{"compound": "ZnSiO₃ (zinc metasilicate)", "space_group": "Cm, #8", "method": "HSE06@PBE", "theoretical Eg [eV]": 2.97}
{"compound": "gamma-CuTi", "space_group": "P4/nmm, #129", "system": "biaxial ε∥ = -1%, (100) plane", "method": "WC", "remark": "doubtful: it includes the strain energy of another functional's geometry", "energy difference ΔE with respect to the unstrained lattice [meV per atom]": 1.338}
{"compound": "fcc titanium", "method": "LDA", "average volume per atom [A^3/atom]": 16.0, "measured": "Ti (P63/mmc): volume = 17.64 Å³/atom (diffraction)"}
{"compound": "MoO₆Re", "space_group": "P2₁/m, #11", "method": "LDA+U", "D(E) averaged from about 0.4 eV below to about 0.4 eV above EF [states/eV per atom]": 0.230}
{"compound": "ZrSiC2", "space_group": "P63mc", "method": "HSE06@PBE", "theoretical Eg (direct) [eV]": 1.708}
{"compound": "Al₂InN₄Y", "space_group": "P4̄2m, #111", "method": "PBE", "formation energy [eV per atom]": -0.93}
{"compound": "CdGeLa", "space_group": "P6̄m2, #187", "method": "PBE", "remark": "doubtful", "density ρ [g/cc]": 6.875, "a-axis lattice constant [Å]": 4.534, "average distance from the Cd site to its 3 nearest neighbors [Å]": 2.618}
{"compound": "In2Ga2AlP5", "space_group": "R3m", "system": "-1.2% biaxial strain in the (0001) plane", "method": "PET-OMat-S (machine-learned potential)", "average volume per atom [A^3/atom]": 22.6}
{"compound": "ordered Sn₀.₁₂₅Ge₀.₁₂₅Si₀.₇₅O₂", "space_group": "C2, #5", "system": "biaxial ε∥ = -1%, (010) plane", "method": "PBE", "orientationally averaged effective hole mass (harmonic average) [m₀]": 3.323}
{"compound": "FeNO₂Sr", "space_group": "P4/mmm, #123", "method": "PET-OMat-S (machine-learned potential)", "bulk elastic modulus [GPa]": 104}
{"compound": "Co₅Cu₃", "space_group": "P6̄m2, #187", "system": "(0001) in-plane biaxial strain of +2.4%, no out-of-plane cell relaxation", "method": "PBE", "total magnetic moment per atom [μB/atom]": 1.07}
{"compound": "ordered Hf₀.₅Ti₀.₅TaSi₂", "space_group": "Pmmm, #47", "method": "PBEsol", "longest Ta–X distance (X = first-shell neighbor) [Å]": 3.010}